Simulation summary

compound & space group & system & functional & remark & result & experimental value \\
\hline
Cs2AgCuO4 & Amm2 & (010) surface, 13.0 Å film & LDA & - & theoretical band gap 0.63 eV & - \\
VIr$_2$ (001) & I4$_1$/amd, #141 & 17.3 Å film & r2SCAN & - & E$_{vac}$ − E$_F$ 5.09 eV & - \\
D88 Zr$_5$Si$_3$ & - & arsenic atom occupying a silicon lattice site, 1 in 12 & HSE06 & - & substitution energy -0.71 eV & - \\
MgLaNO & Pca21 & (100) surface, 14.2 Å film & r2SCAN & - & specific surface energy 0.88 J/m^2 & - \\
Ti$_5$NbCN$_5$ & P3m1, #156 & neutral nitrogen-site vacancy (site 5 of 5), 48-atom cell, from the pure elements & revTPSS & doubtful: it includes the strain energy of another functional's geometry & defect formation enthalpy ΔH$_f$ 2.80 eV & - \\
Ti$_2$IrPdCu$_2$Al$_2$ & P$\bar{4}$m2, #115 & lithium atom occupying a palladium lattice site, 1 in 4 & HSE06 & - & density of states N(E) averaged over approximately E$_F$ ± 0.4 eV 0.392 states/eV per atom & - \\
Ni$_3$Cu$_2$Ga (010) & Cmmm, #65 & 10.9 Å film & PBEsol & - & density of states N(E) averaged over approximately E$_F$ ± 0.2 eV 0.629 states/eV per atom & - \\
MoCoP & Pnma, #62 & neutral molybdenum-site vacancy, 24-atom cell, from the pure elements & LDA & doubtful: it includes the strain energy of another functional's geometry & defect formation enthalpy ΔH$_f$ 1.37 eV & - \\
Mn$_2$TiS$_4$ & C2/m, #12 & - & HSE03 & - & density of states N(E) averaged over approximately E$_F$ ± 0.2 eV 0.290 states/eV per atom; spin polarisation of the electronic states near the Fermi level 56.73 %; highest spin magnetic moment among all atomic sites 3.863 μ_B & - \\
Ba$_2$LaRhO$_6$ (110) & Fm$\bar{3}$m, #225 & 6.0 Å film & HSE06 & - & theoretical band gap 1.68 eV & - \\
Hf$_2$MoRu & P4/mmm, #123 & manganese atom occupying a ruthenium lattice site, 1 in 8 & r2SCAN & - & density of states N(E) averaged over approximately E$_F$ ± 0.4 eV 0.905 states/eV per atom & - \\
SrLa$_2$ (10$\bar{1}$0) & P$\bar{3}$m1, #164 & 13.1 Å film & SevenNet-0 (machine-learned potential) & - & specific surface energy 0.21 J/m^2 & - \\
PbMn$_2$Br$_6$ & - & iodine atom occupying a bromine lattice site (next to 3 Mn) in a sheet, 1 in 18 & BEEF-vdW & - & M$_{tot}$ per cell 30 μ_B; highest spin magnetic moment among all atomic sites 4.465 μ_B & - \\
AgAlS$_2$ & R$\bar{3}$m, #166 & - & r2SCAN & - & volume per atom 19.7 Å³ per atom & AgAlS2 (P3m1): volume = 18.14 Å³/atom (diffraction) \\
Au2Zn2In & I4/mmm & (100) surface, 9.2 Å film & optB88-vdW & doubtful: it includes the strain energy of another functional's geometry & specific surface energy 0.91 J/m^2 & - \\
(1 0 0) Co$_2$CuSrF$_8$ surface & Cmmm, No. 65 & 10.2 Å thick film & MACE-MPA-0 (machine-learned potential) & - & specific surface energy 0.36 J/m^2 & - \\
Hf$_2$Zr$_4$TiN$_7$ & Cm, #8 & neutral nitrogen-site vacancy (site 4 of 7), 42-atom cell & PBEsol & - & density of states N(E) averaged over approximately E$_F$ ± 0.4 eV 0.345 states/eV per atom & - \\
Ir5GaAl4 & P4/mmm & neutral Ir vacancy (site 2 of 3), 40-atom cell, from the pure elements & r2SCAN & - & defect formation enthalpy ΔH$_f$ 1.43 eV & - \\
AlIn$_2$Sb$_3$ & Imm2, #44 & - & HSE06 & - & heat of formation 0.00 eV per atom & - \\
Cd6STe5 & P3m1 & neutral Cd vacancy (site 4 of 6), 36-atom cell & HISS & doubtful & M$_{tot}$ per cell 0.368 μ_B; highest spin magnetic moment among all atomic sites 0.085 μ_B & - \\
Ti$_2$In$_2$N & R$\bar{3}$m, #166 & neutral oxygen interstitial, 35-atom cell & LDA & - & density of states N(E) averaged over approximately E$_F$ ± 0.4 eV 0.520 states/eV per atom & - \\
Sc4Pt2AuAg & R-3m & neutral H interstitial, 32-atom cell & HSE06 & - & density of states N(E) averaged over approximately E$_F$ ± 0.4 eV 0.482 states/eV per atom & - \\
Co$_2$PdNi$_3$ (010) & C2/m, #12 & 11.4 Å film & HSE06 & - & E$_{vac}$ − E$_F$ 3.95 eV & - \\
PtV$_2$Te$_6$ & - & two-dimensional structure & r2SCAN & - & density of states N(E) averaged over approximately E$_F$ ± 0.4 eV 0.472 states/eV per atom; spin polarisation of the electronic states near the Fermi level 44.54 %; highest spin magnetic moment among all atomic sites 1.707 μ_B & - \\
Pt5Pd7 & Cm & neutral Pd vacancy (site 2 of 7), 36-atom cell, Pd-rich & r2SCAN & - & defect formation enthalpy ΔH$_f$ 1.08 eV & - \\
Pd$_6$Ge$_2$S & P$\bar{6}$2m, #189 & manganese atom occupying a palladium lattice site (4-fold site), 16.7% Mn & PBEsol & - & density of states N(E) averaged over approximately E$_F$ ± 0.4 eV 0.382 states/eV per atom; spin polarisation of the electronic states near the Fermi level -18.22 %; M$_{tot}$ per cell 1.776 μ_B; highest spin magnetic moment among all atomic sites 2.005 μ_B & - \\
Cs2PbCrCl6 & I4/m & Au substituting for Pb, 1 in 4 & HISS & - & M$_{tot}$ per cell 15 μ_B; highest spin magnetic moment among all atomic sites 3.598 μ_B & - \\
Ni$_2$Se$_3$ (0001) & R$\bar{3}$c, #167 & 5.2 Å film & PBEsol+SOC & - & E$_{vac}$ − E$_F$ 5.40 eV & - \\
Cs$_3$H$_2$F & Immm, #71 & - & HISS+SOC & doubtful & electron effective mass 0.75 mₑ & - \\
TiVAs (100) & P4/nmm, #129 & 5.3 Å film & r2SCAN+D3(BJ)+SOC & - & density of states N(E) averaged over approximately E$_F$ ± 0.2 eV 0.777 states/eV per atom & - \\
TaIr & Pmma & W substituting for Ta (site 1 of 2), 1 in 12 & r2SCAN & - & substitution energy 0.68 eV & - \\
Cs$_2$UO$_4$ (100) & I4/mmm, #139 & 4.4 Å film & HSE06 & - & average nearest-neighbor distance ⟨d$_{NN}$⟩ 2.288 Å; film thickness t from the outermost nuclear positions 2.651 Å; closest atom–atom distance 1.884 Å & - \\